formula	space group	case	functional	remark	highest zone-center phonon [cm-1]	experimental value
L10 PtZn	-	(001) in-plane biaxial strain of -3.6%	DFT (PBE)	without LO-TO splitting	201	-
LiMg2Pt	Fm-3m	+1% biaxial strain in the (111) plane	DFT (PBE)	without LO-TO splitting	361	-
trigonal ordered Zn₀.₅Hg₀.₅Se₀.₅Te₀.₅	P3m1	-	DFT (PBEsol)	without LO-TO splitting	204	-
trigonal Cd₂HgS₂Se	P3m1	-	Stillinger-Weber (force field)	without LO-TO splitting	369	-
O1-nickel dioxide	-	(0001) in-plane biaxial strain of +0.75%	PBE+D3(BJ)	without LO-TO splitting	621	-
hexagonal ordered In₀.₂₅Sc₀.₇₅N	P6̄m2	-	DFT (r2SCAN)	without LO-TO splitting	606	-
trigonal Ga₂InSb₃	P3m1	-	DFT (PBEsol)	without LO-TO splitting	215	-
tetragonal GdGe₂Ni₂	I4/mmm	-	PET-OMat-S (machine-learned potential)	without LO-TO splitting	248	-
cubic La₃Sn	Pm3̄m	-	DFT (PBEsol)	without LO-TO splitting	110	-
ScInN2	P4/mmm	-	DFT (PBE)	without LO-TO splitting	494	-
trigonal ordered In₀.₅Al₀.₅N	P3m1	ε = +2% along [0001], all other strain components zero	DFT (PBE)	without LO-TO splitting	662	-
tetragonal ordered PbHf₀.₅Zr₀.₅O₃	P4/mmm	-	DFT (PBEsol)	without LO-TO splitting	758	-
cubic K₈O₃Se	Pm3̄m	-	MACE-MPA-0+D3(BJ) (machine-learned potential)	without LO-TO splitting	245	-
monoclinic ordered Ge₀.₇₅Si₀.₂₅	C2/m	(001) in-plane biaxial strain of -1%	PET-MAD-S 1.6 (machine-learned potential)	without LO-TO splitting	473	-
ZB gallium arsenide	-	(001)-plane biaxial strain: -2.4%, cell clamped out of plane	PW91	without LO-TO splitting	273	unstrained GaAs (F-43m): highest zone-centre phonon 269.1 cm⁻¹ (polycrystal, 295 K, micro-Raman)
trigonal Co₂Ni₃Pd	P3m1	-	PET-OMat-S (machine-learned potential)	without LO-TO splitting	286	-